compound; symmetry; system; lab value; functional; remark; result
MgAg2GeSe4; Fmm2; -; -; PET-MAD-S 1.6 (machine-learned potential); -; energy relative to the I-4 order 14.36 meV/atom
Mg3ZnSTeSe2; Amm2; constrained to the Cd3ZnSTeSe2 lattice; -; PET-OMAD-S (machine-learned potential); -; "shear modulus (Hill average) 16.07 GPa; Young's modulus (Hill average) 42.23 GPa; Poisson's ratio (Hill average) 0.314; longitudinal speed of sound in a polycrystal 4.125 km/s; transverse speed of sound in a polycrystal 2.147 km/s; elastic Debye temperature 238.0 K"
La6SbBi5; C2/m; +1.5% uniaxial strain along [100]; -; DFT (r2SCAN); -; "longest distance from Sb to its first shell of neighbours 3.314 Å; mean transverse strain -0.432 %"
Ag12CuAu; Cmmm; uniaxial strain ∥ [100]: -0.5%; -; DFT (r2SCAN); -; volume 17 Å³/atom
C4H5N3O5; P-1; -; -; rVV10; doubtful; mean electron mass 5.38 m_e
Sr2CrTaO6; P4/mbm; FM; -; LAK; -; largest spin moment on one atom 2.763 μB
NiTaNb2W4; C2/m; under biaxial strain of -3% in the (001) plane, other dimensions fixed; -; WC; -; density of states within about 0.2 eV of the Fermi level 0.751 states/eV per atom
BaScB2O6; R-3; +2% uniaxial strain along [1-100]; -; DFT (r2SCAN); -; "lattice constant c 16.72 Å; density 3.776 g/cm³; mean distance to the nearest neighbour 1.595 Å; shortest distance from Ba to its first shell of neighbours 2.964 Å; longest distance from Ba to its first shell of neighbours 3.399 Å; mean transverse strain -0.720 %"
MgHfPtZn; P4/nmm; -; -; DFT-PBEsol; -; volume 17 Å³/atom
Ca2TiGeO6; I4/m; -; -; r2SCANh; -; "calculated smallest direct gap 4.381 eV; median energy of the optical transitions 9.234 eV"
VPd5Te; P4/mmm; uniaxial strain ∥ [001]: +1.5%; -; DFT-PBEsol; -; volume 16 Å³/atom
beta-InSe; P6_3/mmc; shear strain of +3.6% between the [1-100] and [11-20] directions; unstrained InSe (P63/mmc): band gap = 1.34 eV (12 K, photoluminescence); GW (G0W0@PBE); -; calculated band gap 1.2 eV
GaBPAs; R3m; under biaxial strain of +1.2% in the (0001) plane; -; DFT-PBEsol; -; calculated band gap 0.7 eV
Hf4RuN4; I4/m; -; -; MACE-MPA-0 (machine-learned potential); -; volume 12 Å³/atom
Ag2HfSe3; C2/m; -; -; hybrid DFT (HSE06); -; energy of formation -0.8 eV/atom
C4H11NO2Te; Pmn2_1; -; -; HSE06+D3(BJ); -; calculated smallest direct gap 4.053 eV